{"compound": "B3KO5", "space_group": "P21/c", "method": "RPBE", "cell parameter a [angstrom]": 9.846, "b lattice parameter [angstrom]": 6.798, "c lattice constant [angstrom]": 21.602, "angle β between lattice vectors a and c [degrees]": 93.74}
{"compound": "filled skutterudite CeFe4P12", "method": "HSEsol", "G (polycrystalline average) [GPa]": 154, "isotropic Young's modulus [GPa]": 358, "ν_iso": 0.163, "C11 [GPa]": 397, "C12 [GPa]": 67.2, "C13 [GPa]": 67.2}
{"compound": "BrOTi", "space_group": "Pmmn", "measured": "band gap = 2.0 eV (single crystal, transmittance edge)", "method": "rVV10", "calculated bandgap energy [eV]": 0.00}
{"compound": "B2CNi2Y", "space_group": "I4/mmm", "method": "revPBE", "magnetization M [μ_B/atom]": 0.00}
{"compound": "B6P", "space_group": "R-3m", "measured": "Debye temperature = 1160 K (boron carbide type, from elastic constants, sound velocities)", "method": "RPBE", "longitudinal wave velocity vl [km/s]": 13.2, "vT [km/s]": 8.58, "Debye temperature [K]": 1349}
{"compound": "orthorhombic PtSi", "space_group": "Pnma", "system": "on the r2SCAN structure", "measured": "formation enthalpy = -120 kJ/mol, or -0.62 eV/atom (298.15 K)", "method": "RPA", "formation energy per atom [eV atom⁻¹]": -0.62}
{"compound": "BaGa2Ge2O8", "space_group": "P21/c", "method": "hybrid DFT (HSE06)", "formation energy per atom [eV atom⁻¹]": -2.12}
{"compound": "GeMnO3", "space_group": "Pbca", "method": "DFT-LDA", "calculated bandgap energy [eV]": 0.14}
{"compound": "Ag2Mo2O7", "space_group": "P-1", "measured": "a = 6.095, b = 7.501, c = 7.681 Å (single crystal, single-crystal XRD, on the paper's own axes)", "method": "B3LYP", "remark": "it relaxed far from the starting structure", "cell parameter a [angstrom]": 6.104, "b lattice parameter [angstrom]": 8.139, "c lattice constant [angstrom]": 7.761, "interaxial angle alpha [degrees]": 115.52, "angle β between lattice vectors a and c [degrees]": 91.10, "γ [degrees]": 100.96}
{"compound": "Li2EuGeS4", "space_group": "I-42m", "method": "optB88-vdW", "formation energy per atom [eV atom⁻¹]": -1.35}
{"compound": "corundum-type O3Ti2", "space_group": "R-3c", "method": "B3LYP", "m_spin(Ti) [Bohr magnetons]": 0.58}
{"compound": "tetragonal scheelite BiO4V", "measured": "a = 5.147, c = 11.722 Å (tetragonal scheelite type)", "method": "DFT (PBEsol)", "cell parameter a [angstrom]": 5.108, "c lattice constant [angstrom]": 11.578}
{"compound": "monoclinic MoO2", "space_group": "P21/c", "method": "HSEsol", "calculated bandgap energy [eV]": 0.12}
{"compound": "K3Ta2AsSe11", "space_group": "Cc", "method": "rev-vdW-DF2", "formation energy per atom [eV atom⁻¹]": -0.72}
{"compound": "Bi4O3(BO3)2", "space_group": "P21/c", "method": "PBE0", "remark": "of the electrons alone, at long wavelengths", "refractive index n": 2.15, "optical birefringence": 0.0451}
{"compound": "Heusler Ru2SiV", "method": "r²SCAN+rVV10", "m_spin(V) [Bohr magnetons]": 0.93}